{"formula": "CaTl₂I₄", "sg": "C2/m", "xc": "PBEsol", "V/N [Å3/atom]": 40}
{"formula": "half-Heusler HfRhAs", "xc": "GAM", "V/N [Å3/atom]": 19}
{"formula": "V₃Si₄Ge₂", "sg": "C2", "xc": "PBEsol", "V/N [Å3/atom]": 13}
{"formula": "La₂FeSnO₆", "sg": "R-3", "xc": "PBEsol", "remark": "not the ground state", "V/N [Å3/atom]": 13}
{"formula": "SrCa₃Pt₂Cu₂Al₈", "sg": "Cm", "xc": "PBEsol", "V/N [Å3/atom]": 20}
{"formula": "Fr₂NiH₂F₂", "sg": "Fmmm", "xc": "HSE06", "V/N [Å3/atom]": 25}
{"formula": "Fe₃Ni₃Pd₂", "sg": "Cmmm", "xc": "PBEsol", "V/N [Å3/atom]": 12}
{"formula": "Sc₂AgGa", "sg": "P4/mmm", "xc": "r2SCAN", "V/N [Å3/atom]": 19}
{"formula": "HfNiSi₂", "sg": "P2₁/m", "xc": "PET-OMat-S (machine-learned potential)", "V/N [Å3/atom]": 14}
{"formula": "Sn₂S₃Se", "sg": "Cm", "xc": "PET-MAD-S 1.6+D3(BJ) (machine-learned potential)", "V/N [Å3/atom]": 24}
{"formula": "KPbBi", "sg": "P6₃mc", "xc": "r2SCAN", "V/N [Å3/atom]": 40}
{"formula": "Zr3AuC", "sg": "Cmcm", "xc": "r2SCAN", "V/N [Å3/atom]": 18}
{"formula": "Te4BiAs3Cl4", "sg": "Cm", "xc": "rVV10", "V/N [Å3/atom]": 29}
{"formula": "CaNiGa2", "sg": "Cmcm", "xc": "r2SCAN+rVV10", "V/N [Å3/atom]": 18, "measured": "volume = 18.29 Å³/atom (293 K, diffraction)"}
{"formula": "SrCu2Se2", "sg": "P-3m1", "xc": "PBEsol", "V/N [Å3/atom]": 20}
{"formula": "WPt₅Zn₄", "sg": "P4/mmm", "xc": "PET-OMAD-S (machine-learned potential)", "V/N [Å3/atom]": 14}
{"formula": "CuAlSTe", "sg": "Ama2", "xc": "HSE06", "V/N [Å3/atom]": 23}
{"formula": "Pt₂Al₃", "sg": "P-3m1", "xc": "r2SCAN", "V/N [Å3/atom]": 16}
{"formula": "Hf₂VCN₂", "sg": "P3m1", "xc": "MACE-MPA-0 (machine-learned potential)", "V/N [Å3/atom]": 11}
{"formula": "In₂TeS₄", "sg": "C2/m", "xc": "r2SCAN+D3(BJ)", "V/N [Å3/atom]": 26}
{"formula": "Hf3Co6B3SiGe2", "sg": "Fmm2", "xc": "r2SCAN", "V/N [Å3/atom]": 12}
{"formula": "AgHgSI", "sg": "P2₁2₁2₁", "xc": "HSE06", "V/N [Å3/atom]": 31, "measured": "AgHgSI (Pmma): volume = 29.06 Å³/atom (diffraction)"}
{"formula": "Ag₂Al", "sg": "P4/nmm", "xc": "PBEsol", "V/N [Å3/atom]": 16}
{"formula": "K₄NiO₄", "sg": "C2/m", "xc": "r2SCAN", "V/N [Å3/atom]": 18}